{"formula": "CsInTe3", "sg": "P21/c", "xc": "LDA", "hole eff. mass (directional harmonic avg.) [m₀]": 1.016}
{"formula": "BiSb3S3Te3", "case": "2D sheet", "xc": "HSE06", "remark": "doubtful", "E_vac − E_VBM [eV]": 5.71}
{"formula": "Ti5CN4", "sg": "C2/m", "case": "neutral vacant N site (site 1 of 2), 30 atoms per supercell, pure elements as reference", "xc": "PBEsol", "E_f [eV]": 2.81}
{"formula": "ordered In0.4Ga0.6P", "sg": "R3m", "case": "(11-20) face, 5.9 Å slab", "xc": "rSCAN", "electron affinity [eV]": 4.88}
{"formula": "beta-InSe", "sg": "P63/mmc", "case": "sheet, 2 layers", "xc": "PBE+D3(BJ)", "calculated Eg (direct) [eV]": 1.138, "experimental value": "bulk InSe (P63/mmc): band gap = 1.28 eV"}
{"formula": "CdAs", "sg": "Pbca", "xc": "MACE-MPA-0 (machine-learned potential)", "average volume per atom [Å3/atom]": 25.1}
{"formula": "Ca3BN3", "sg": "P4/mmm", "xc": "SevenNet-0+D3(BJ) (machine-learned potential)", "formation enthalpy [eV per atom]": -1.26}
{"formula": "NbW3Se2S2Te4", "sg": "Pm", "case": "I substituting for Te (site 2 of 4), 12.5% I", "xc": "optB88-vdW", "electronic DOS in a window of about ±0.4 eV centered on the Fermi energy [states/eV per atom]": 0.400}
{"formula": "RbAgHfTe3", "sg": "P21/m", "xc": "PBEsol", "separation of the closest pair of atoms [Å]": 2.748}
{"formula": "Ni5Ag2", "sg": "C2/m", "case": "(100) surface, 15.3 Å film", "xc": "PET-OMat-S (machine-learned potential)", "surface energy σ [J/m²]": 1.64}
{"formula": "ZrTi3Mo4Si8", "sg": "C2", "case": "Fe substituting for Mo (next to 6 Si and 6 Ti), 1 in 8", "xc": "PBEsol", "length of lattice vector a [Å]": 5.923, "b [Å]": 10.27, "unit cell dimension c [Å]": 8.297, "avg. dopant–NN distance (12 neighbors) [Å]": 2.700, "per-atom volume change ΔV/V0 [%]": -1.304}
{"formula": "Cu3In2AlO6", "sg": "C2/m", "xc": "RPBE", "remark": "doubtful", "hole eff. mass (directional harmonic avg.) [m₀]": 3.986}
{"formula": "HfSSe", "sg": "P3m1", "case": "2D sheet, number of layers: 3", "xc": "PBE", "E_vac − E_VBM [eV]": 5.69}
{"formula": "Janus PtSSe", "sg": "P3m1", "case": "sheet, 1 layer", "xc": "PBE+D3(BJ)", "formation enthalpy [eV per atom]": -0.27}
{"formula": "FeCo3", "sg": "P4/mmm", "case": "neutral Co-on-Fe antisite, supercell size: 32 atoms", "xc": "PBEsol", "average outward displacement of the defect's nearest neighbors [Å]": -0.016, "largest atomic shift in the host crystal [Å]": 0.026}
{"formula": "ordered Mg0.5Zn0.5O", "sg": "R-3m", "case": "neutral vacant Mg site, supercell size: 28 atoms", "xc": "LDA (VWN)", "remark": "doubtful: the moment doesn't fit the electron count, so bands are partly filled on this k-mesh", "net spin magnetisation per cell [μ_B]": 1.777, "highest spin magnetic moment among all atomic sites [μ_B]": 0.139}